DFT results

Calculations on Hg2Cd2S3Te [P4mm] with SCAN (remark: doubtful: it includes the strain energy of another functional's geometry) yield a formation enthalpy of -0.31 eV per atom.
With r2SCAN+rVV10, we obtain for triclinic C22H24S2 [No. 2] an average volume per atom of 9.0 Å3/atom. In experiments on C22H24S2 (P-1), the volume is 9.79 Å³/atom (300 K, diffraction).
Calculations on tetragonal MoNi4 [No. 87] (-1.5% uniaxial deformation along [110]) with PBEsol yield an average volume per atom of 11.2 Å3/atom. Measurements on unstrained MoNi4 (I4/m) find a volume of 11.66 Å³/atom (diffraction).
Calculations on Ti3MoRu3Co [P4mm] with PBEsol yield a formation enthalpy of -0.45 eV per atom.
With PBEsol, we obtain for M'-fergusonite ErO4Ta a net magnetization of 0.50 μ_B/atom.
With rVV10, we obtain for C16H4I4N4 [P-1] a bulk modulus of 20 GPa.
Calculations on orthorhombic GeTe4Zr [No. 36] (pressure: 1.5 GPa) with r2SCAN+rVV10 yield a lattice parameter a of 3.978 Å, a unit-cell edge length b of 15.74 Å, a length of lattice vector c of 10.98 Å, a density ρ of 6.515 g/cm3 and a mean nearest-neighbour (NN) spacing of 2.727 Å. When GeTe4Zr (orthorhombic layered, Cmc21) is measured, a = 3.986, b = 15.95, c = 11.021 Å (single crystal XRD, on the paper's own axes).
Calculations on monoclinic Al2AsGa4Sb5 [No. 5] with M06-2X yield a calculated minimum direct band gap of 3.386 eV.